[MACE-MPA-0 (machine-learned potential)] GaAlS3 (#8): arithmetic mean of the Voigt and Reuss shear moduli = 31.66 GPa, isotropic Young's modulus in the Voigt–Reuss–Hill (VRH) scheme = 82.99 GPa, isotropic Poisson ratio (VRH) = 0.310, longitudinal wave velocity of the polycrystalline aggregate = 5.935 km/s, shear sound speed (polycrystalline) = 3.111 km/s, Debye temperature from elastic constants = 384.4 K
[vdW-DF2] alpha-SnS (#62): arithmetic mean of the Voigt and Reuss shear moduli = 10.25 GPa, isotropic Young's modulus in the Voigt–Reuss–Hill (VRH) scheme = 26.42 GPa [experiment: shear modulus = 23.1 GPa (at room temperature, from the speeds of sound, on a sintered polycrystal), Young's modulus = 39.6 GPa (ultrasonic pulse echo)]
[PBE] chalcopyrite AgGaSe2 (I-42d): arithmetic mean of the Voigt and Reuss shear moduli = 13.70 GPa, isotropic Young's modulus in the Voigt–Reuss–Hill (VRH) scheme = 37.72 GPa, C11 = 67.21 GPa, C12 = 48.10 GPa, C13 = 43.46 GPa [experiment: C11 = 80.1 GPa (inelastic neutron scattering), C12 = 51.6 GPa (inelastic neutron scattering), C13 = 52.6 GPa (inelastic neutron scattering)]
[PBEsol] Cd4SSe2Te (P3m1) (remark: doubtful): arithmetic mean of the Voigt and Reuss shear moduli = 11.37 GPa, isotropic Young's modulus in the Voigt–Reuss–Hill (VRH) scheme = 31.69 GPa, C11 = 64.28 GPa, C12 = 48.13 GPa, C13 = 36.23 GPa, C33 = 76.79 GPa
[PBE] In4GaSb5 (I-4m2): arithmetic mean of the Voigt and Reuss shear moduli = 20.41 GPa, isotropic Young's modulus in the Voigt–Reuss–Hill (VRH) scheme = 51.92 GPa, C11 = 68.33 GPa, C12 = 16.65 GPa, C13 = 28.56 GPa, C33 = 56.64 GPa
[SevenNet-0 (machine-learned potential)] WMo7N8 (Cm): arithmetic mean of the Voigt and Reuss shear moduli = 138.2 GPa, isotropic Young's modulus in the Voigt–Reuss–Hill (VRH) scheme = 366.3 GPa, isotropic Poisson ratio (VRH) = 0.325, longitudinal wave velocity of the polycrystalline aggregate = 7.390 km/s, shear sound speed (polycrystalline) = 3.763 km/s, Debye temperature from elastic constants = 577.2 K
[PET-OMat-S (machine-learned potential)] FeCo2Ni3 (#12): arithmetic mean of the Voigt and Reuss shear moduli = 89.38 GPa, isotropic Young's modulus in the Voigt–Reuss–Hill (VRH) scheme = 231.9 GPa
[PET-OMat-S (machine-learned potential)] VSi3C4 (P3m1): arithmetic mean of the Voigt and Reuss shear moduli = 117.2 GPa, isotropic Young's modulus in the Voigt–Reuss–Hill (VRH) scheme = 294.1 GPa, C11 = 403.6 GPa, C12 = 109.2 GPa, C13 = 84.66 GPa, C33 = 435.2 GPa
[PBE] WZ InP: arithmetic mean of the Voigt and Reuss shear moduli = 31.10 GPa, isotropic Young's modulus in the Voigt–Reuss–Hill (VRH) scheme = 79.50 GPa, C11 = 104.7 GPa, C12 = 42.37 GPa, C13 = 30.68 GPa [experiment: InP (F-43m): Young's modulus = 89 GPa; InP (zincblende, F-43m): shear modulus = 36.5 GPa (isotropic polycrystal average)]
[MACE-MPA-0 (machine-learned potential)] FeCoPt (P3m1): arithmetic mean of the Voigt and Reuss shear moduli = 75.78 GPa, isotropic Young's modulus in the Voigt–Reuss–Hill (VRH) scheme = 200.6 GPa, C11 = 330.3 GPa, C12 = 137.9 GPa, C13 = 119.1 GPa, C33 = 297.7 GPa
[SevenNet-0 (machine-learned potential)] IrCuAl2 (#156): arithmetic mean of the Voigt and Reuss shear moduli = 34.14 GPa, isotropic Young's modulus in the Voigt–Reuss–Hill (VRH) scheme = 93.41 GPa, C11 = 141.9 GPa, C12 = 84.04 GPa, C13 = 109.9 GPa, C33 = 214.5 GPa
[rigid-ion Morse (force field)] Sr3ZrSn2O9 (#65): arithmetic mean of the Voigt and Reuss shear moduli = 95.04 GPa, isotropic Young's modulus in the Voigt–Reuss–Hill (VRH) scheme = 238.8 GPa